Computed values

PET-OMat-S (machine-learned potential) run on Ca4TeSI2 [P2/m] finished: Hill-averaged shear modulus G_H = 16.80 GPa, aggregate Young's modulus Y (VRH) = 42.12 GPa, Poisson's ratio ν_H in the Hill approximation = 0.254, v_L (polycrystal) = 3.623 km s⁻¹, polycrystalline transverse sound velocity = 2.081 km s⁻¹, elastic-constant Debye temperature T_D = 219.8 K
DFT-LDA run on InZrSc2 [P4/mmm], -1% biaxial strain in the (001) plane finished: D(E) averaged from about 0.2 eV below to about 0.2 eV above E_F = 0.987 states/eV per atom, average Fermi velocity = 2.625 10⁵ m/s, strain energy = 1.033 meV per atom, ⟨σ_∥⟩ (tension positive) = -0.664 GPa
PET-OMat-S (machine-learned potential) run on Hg4Se3Te [R3m] finished: frequency of the lowest Γ-point optical mode (negative values denote imaginary frequencies) = 17.84 1/cm
EAM (force field) run on B19 AuTi martensite, +1.5% biaxial strain in the (001) plane, other dimensions held finished: frequency of the lowest Γ-point optical mode (negative values denote imaginary frequencies) = 47.04 1/cm
PET-OMat-S (machine-learned potential) run on Nb2W2C3 [Imm2] finished: formation energy from the elements = -0.22 eV per atom
DFT (PBEsol) run on Sr2ZnNi3Si4N2 [C222] finished: bulk elastic modulus = 123 GPa
HSE06 hybrid DFT run on Cr3Si-type Nb3Si, +0.5% uniaxial strain along [110] finished: theoretical E_gap = 0.00 eV; vs measured: unstrained Nb3Si (Pm-3n): band gap 0 eV (a metal, no gap)
DFT (PBEsol) run on FeHf4 [I4/m], at 6 GPa (remark: without LO-TO splitting) finished: ω_max(Γ) = 186 1/cm